DFT results

tetragonal SrSnO3 (space group I4/mcm)
functional: PBEsol
volume per atom: 13.2 Å³/atom
measured: SrSnO3 (Pnma): volume = 13.13 Å³/atom (diffraction)